Simulation summary

We ran DFT (LDA) on Ga2Al2N3As (Cm) (+3% biaxial strain in the (010) plane) and found that its theoretical electronic band gap is 0.00 eV.

When WMoZn12 intermetallic (R-3m) ((0001) biaxial strain, ε_∥ = -4.5%, ε_⊥ = 0) is calculated with DFT-PBEsol, the theoretical electronic band gap is 0.00 eV.

Experiment gives Cr2MgO4 (Fd-3m) a band gap of 2.98 eV (nanostructure). We ran DFT (LDA) on magnesiochromite (Cr2MgO4) (remark: not the ground state) and found that its theoretical electronic band gap is 0.91 eV.

Experimentally, CuLaOSe (P4/nmm) has a band gap of 2.8 eV (powder, diffuse reflectance absorption edge). We ran HSE03 on CuLaOSe (P4/nmm) and found that its theoretical electronic band gap is 2.49 eV.